First-principles data

Formula & Space group & System & Functional & Remark & Result & experiment \\
\hline
UMoB4 & Cmmm & - & r2SCAN meta-GGA & - & ΔEf -0.58 eV/atom & - \\
sodium calcium titanium oxide NaCa3TiO5 & C2/m, No. 12 & - & r2SCAN meta-GGA & - & calculated density 3.55 g/cm^3; formation energy with respect to competing phases 49 meV atom⁻¹; E_coh per atom 5.59 eV/atom & - \\
magnesium nickel platinum oxide Mg4Ni2PtO8 & C2/m, No. 12 & - & r2SCAN+U & - & magnetic moment per atom 0.00 Bohr magnetons per atom & - \\
cesium manganese vanadium chloride Cs2MnVCl6 & Fm-3m, No. 225 & - & DFT (PBE) & - & magnetic moment per atom 0.00 Bohr magnetons per atom & - \\
yttrium manganese iron oxide Y2MnFeO6 & P31m, No. 157 & - & r2SCAN+U & the magnetic order is undecided & magnetic moment per atom 0.03 Bohr magnetons per atom & - \\
lanthanum yttrium oxide & Cm, No. 8 & temperature: 300 & Boltzmann equation in PET-MAD, on a structure that the potential relaxed and DFT didn't & - & wave-like tunneling fraction of κL at 300 K from the Boltzmann transport equation with a machine learning potential 16 %; four-phonon scattering fraction for heat-carrying phonons at 300 K (BTE, MLIP) 8 %; phonon MFP at 50% of cumulative κL at 300 K from the Boltzmann transport equation with an MLIP 23.9 nm; κL along a at 300 K (MLIP, BTE) 3.26 W/m-K; MLIP-BTE κl ∥ b at 300 K 3.88 W/m-K; κph ∥ c (300 K, BTE, ML potential) 3.08 W/m-K & - \\
lanthanum uranium iridium silicide LaUIr2Si6 & P4mm, No. 99 & - & DFT (PBE) & - & computed band gap Eg 0.00 eV & - \\
Mg3TeO6 & R3 & - & DFT (PBE) & - & computed direct gap Eg^dir 2.96 eV & - \\
FeRh2BO6 & Pnma & - & r2SCAN+U & - & magnetic moment per atom 0.00 Bohr magnetons per atom & - \\
alpha-potassium hydrogen difluoride & - & - & r2SCAN+rVV10 & - & rigidity modulus 17 GPa; Young's modulus (Y) 44 GPa & - \\
cesium barium osmium oxide Cs2BaOsO6 & Fm-3m, No. 225 & - & r2SCAN meta-GGA & - & calculated density 6.26 g/cm^3; formation energy with respect to competing phases -19 meV atom⁻¹; E_coh per atom 4.68 eV/atom & - \\
PbOs2O6 & Pnma & - & r2SCAN meta-GGA & - & calculated density 9.94 g/cm^3; formation energy with respect to competing phases 25 meV atom⁻¹; E_coh per atom 5.20 eV/atom & - \\
lithium gadolinium aluminum sulfide Li2GdAlS4 & I-42m, No. 121 & - & r2SCAN meta-GGA & - & magnetic moment per atom 0.00 Bohr magnetons per atom & - \\
Na2Mn(SO4)F2 & C2/c, No. 15 & - & r2SCAN meta-GGA & - & average volume per atom 12.3 Å3/atom & - \\
sodium copper gold oxide Na5Cu3Au2O10 & C2/m, No. 12 & - & r2SCAN+rVV10 & - & average volume per atom 12.0 Å3/atom & - \\
Cr(NH3)2F3 & C2/m & - & r2SCAN+rVV10 & - & max. atomic moment 2.36 Bohr magnetons; saturation magnetisation μ_0M_s 0.00 T; lowest energy among non-FM spin configurations, referenced to FM -20 meV per magnetic atom & - \\
ThCo4Ni4BeSi4 & I4/mcm, No. 140 & - & r2SCAN meta-GGA & the magnetic order is undecided & magnetic moment per atom 0.21 Bohr magnetons per atom & - \\
BaSi2O2N2 & Cmc21, No. 36 & - & HSE06 hybrid DFT & - & computed direct gap Eg^dir 4.52 eV & - \\
Th3P4-type La3S4 & - & spin-paired calculation & DFT (PBE) & - & average volume per atom 23.9 Å3/atom & La3S4 (I-43d): volume 23.52 Å³/atom (diffraction) \\
Lu2Pt2In intermetallic & P4/mbm, No. 127 & - & DFT (PBE) & - & magnetic moment per atom 0.00 Bohr magnetons per atom & - \\
chromium vanadate & P43, No. 78 & - & r2SCAN+U & - & calculated density 4.62 g/cm^3; formation energy with respect to competing phases 43 meV atom⁻¹ & - \\
RbLi2AsS4 & I-42m, No. 121 & - & HSE06 hybrid DFT & - & computed band gap Eg 3.03 eV & - \\
cubic nickel(II) oxide & - & - & r2SCAN+rVV10 & - & calculated density 6.94 g/cm^3; formation energy with respect to competing phases -102 meV atom⁻¹; E_coh per atom 5.09 eV/atom & density 6.79 g/cm³ (298 K), cohesive energy 915 kJ/mol (heats of formation) \\
beta-potassium bismuth sulfide & - & - & r2SCAN meta-GGA & - & average volume per atom 27.3 Å3/atom & volume 27.18 Å³/atom (293 K, diffraction) \\
Li4BeTeBr4 & P3m1, No. 156 & - & HSE06 hybrid DFT & - & computed direct gap Eg^dir 3.94 eV & - \\
SbI3Br2Cl6 & P-1, No. 2 & - & HSE06 hybrid DFT & - & computed direct gap Eg^dir 1.84 eV & - \\
lithium chromium oxide LiCr2O4 & C2/c, No. 15 & - & r2SCAN+U & - & average volume per atom 9.9 Å3/atom & - \\
ReCl5 & C2221 & - & r2SCAN+rVV10 & - & ΔEf -0.84 eV/atom & ReCl5 (P21/c): formation enthalpy -360 kJ/mol (single crystal, 298 K) \\
LiCaBO3 & P-1 & - & HSE06 hybrid DFT & - & computed band gap Eg 6.48 eV & - \\
LaMnNi3Pd intermetallic & P63/mmc, No. 194 & - & r2SCAN meta-GGA & - & max. atomic moment 3.72 Bohr magnetons; saturation magnetisation μ_0M_s 0.63 T; magnitude of the spin polarisation of the Fermi-level density of states 43 %; lowest energy among non-FM spin configurations, referenced to FM 22 meV per magnetic atom & - \\
potassium pyrosulfate & C2, No. 5 & - & HSE06 hybrid DFT & - & ΔEf -1.71 eV/atom & K2S2O7 (C2/c): formation enthalpy -475.4 kcal/mol \\
Cs3RhPb4 intermetallic & P4/mmm, No. 123 & - & r2SCAN meta-GGA & - & magnetic moment per atom 0.00 Bohr magnetons per atom & - \\